DFT results

MACE-MPA-0 (machine-learned potential) gives WCoCuAl (No. 25) (remark: doubtful: it relaxed to a cell whose proportions differ from the given one's by over 8%) a volume per atom of 13.0 Å³ per atom.
In the lab, unstrained BN (P63/mmc) shows a volume of 9.04 Å³/atom (diffraction). optB88-vdW predicts that hexagonal BN ((0001) in-plane biaxial strain of -0.5%) has a volume per atom of 8.9 Å³ per atom.
DFT (LDA) gives SiTeBr2 (C2/m) a volume per atom of 26.5 Å³ per atom.
DFT-PBEsol predicts that ordered W0.5Mo0.5O2 (No. 65) has a volume per atom of 10.9 Å³ per atom.
PBE+D3(BJ) gives CuI2 (No. 123) a volume per atom of 37.3 Å³ per atom.
GFN1-xTB (tight binding) gives Ga5AlN6 (R3) (-2.4% biaxial strain in the (0001) plane) a volume per atom of 12.4 Å³ per atom.
DFT-PBE predicts that MgCdSe2 (P3m1) (+0.75% biaxial strain in the (11-20) plane) has a volume per atom of 28.4 Å³ per atom.
DFT (LDA) gives NaSrTa2O6 (No. 65) ((001) in-plane biaxial strain of -1%) a volume per atom of 12.1 Å³ per atom.
rigid-ion Morse (force field) predicts that SrAl2ZrO6 (No. 155) (at 12 GPa) has a volume per atom of 9.8 Å³ per atom.
Experimentally, Sr2MnWO6 (P21/c) has a volume of 12.92 Å³/atom (diffraction). DFT-r2SCAN predicts that cubic double perovskite Sr2MnWO6 (No. 225) has a volume per atom of 13.0 Å³ per atom.
optB88-vdW gives ordered Si0.5Ge0.375Sn0.125 (No. 156) a volume per atom of 23.5 Å³ per atom.
MACE-MPA-0+D3(BJ) (machine-learned potential) gives Ba3ZrTi2O9 (No. 99) (under uniaxial strain of +0.5% in the [001] direction) a volume per atom of 13.7 Å³ per atom.
DFT-PBEsol gives In2GaBAs4 (No. 6) a volume per atom of 22.6 Å³ per atom.
As measured, HfN (Fm-3m) has a volume of 11.53 Å³/atom (diffraction). optB88-vdW gives rock-salt HfN (No. 225) a volume per atom of 11.6 Å³ per atom.
MACE-MPA-0 (machine-learned potential) gives ordered PdSi0.25Ge0.75 (No. 107) a volume per atom of 15.5 Å³ per atom.
MACE-MPA-0 (machine-learned potential) gives RuPt2NiSi4 (No. 6) a volume per atom of 14.2 Å³ per atom.
PET-OMat-S (machine-learned potential) predicts that ordered PtGe0.5Si0.5 (No. 25) has a volume per atom of 17.3 Å³ per atom.
Experimentally, ZnO (P63mc) has a volume of 11.90 Å³/atom (298 K, diffraction). DFT-PBEsol predicts that wurtzite ZnO (P63mc) has a volume per atom of 11.8 Å³ per atom.
DFT-PBEsol predicts that Li2SnF6 (No. 162) has a volume per atom of 10.8 Å³ per atom.
PBE+D3(BJ) gives P2Se3 (P21/c) (-1.2% uniaxial strain along [100]) a volume per atom of 24.2 Å³ per atom.
rigid-ion Morse (force field) predicts that GeSi3O8 (Immm) has a volume per atom of 8.6 Å³ per atom.
SevenNet-l3i5 (machine-learned potential) predicts that HfW2MoN4 (No. 187) (under uniaxial strain of +0.5% in the [0001] direction) has a volume per atom of 10.7 Å³ per atom.
DFT-PBE predicts that CdAlGaTe4 (I-4) has a volume per atom of 33.8 Å³ per atom.
PET-MAD-S 1.6 (machine-learned potential) predicts that HfSnS4 (No. 65) has a volume per atom of 22.8 Å³ per atom.
As measured, unstrained PdSn (Pnma) has a volume of 18.74 Å³/atom (diffraction). DFT-PBEsol predicts that PdSn (Pnma) (+2% biaxial strain in the (100) plane) has a volume per atom of 19.2 Å³ per atom.
As measured, TiO2 (P42/mnm) at ambient pressure has a volume of 10.39 Å³/atom (300 K, diffraction). GFN1-xTB (tight binding) gives TiO2 (P42/nmc) (at 6 GPa) a volume per atom of 9.1 Å³ per atom.
DFT-PBEsol predicts that Ta2TiC3 (No. 164) (under uniaxial strain of -3% in the [0001] direction) has a volume per atom of 10.5 Å³ per atom.
DFT (LDA) gives AlB2N2P (P3m1) a volume per atom of 9.3 Å³ per atom.
EAM (force field) gives CoPdNi2 (No. 25) ((010) in-plane biaxial strain of +1.2%) a volume per atom of 12.3 Å³ per atom.
DFT-PBEsol predicts that CoCu (No. 25) ((001) in-plane biaxial strain of +0.75%) has a volume per atom of 11.0 Å³ per atom.
Experimentally, Al (Fm-3m) has a volume of 16.41 Å³/atom (diffraction). vdW-DF-C09 predicts that Al has a volume per atom of 16.6 Å³ per atom.
DFT-PBE gives Sr3HfSnO7 (No. 107) a volume per atom of 15.0 Å³ per atom.